Calculated properties

Calculations on zinc-blende aluminium nitride (uniaxial strain ∥ [111]: -0.75%) with DFT-PBE yield a volume of 10.6 Å³ per atom. Experimentally, unstrained AlN (P63mc) has a volume of 10.43 Å³/atom (diffraction).

With DFT-PBEsol, we obtain for lanthanum scandium oxide [R-3c, #167] (at 3 GPa) a lattice constant a of 5.713 Å, a lattice constant c of 13.63 Å, a density of 5.996 g/cm³, a mean distance to the nearest neighbour of 2.122 Å and a mean distance from the Sc site to its 6 nearest neighbours of 2.069 Å. In the lab, LaScO3 (perovskite, Pnma) at ambient pressure shows a density of 5.786 g/cm³ (from unit-cell volume).